Calculated properties

Compound	Symmetry	experiment	Functional	Computed band gap [eV]
ZrS3 (zirconium trisulphide)	P2_1/m, no. 11	band gap = 1.91 eV	revM11	7.00